Computed values

Formula, Space group, System, Theory, Result, observed
CuInSe2, Amm2, -, MACE-MPA-0 (machine-learned potential), formation energy -0.4 eV/atom, CuInSe2 (I-42d): formation enthalpy = -200 kJ/mol
beta-Si3N4, -, applied [11-20]–[1-100] shear of +1.5%, PBE+D3, calculated smallest direct gap 4.517 eV, "unstrained Si3N4 (cubic spinel, Fd-3m): band gap = 4.8 eV (powder, soft X-ray absorption and emission spectroscopy)"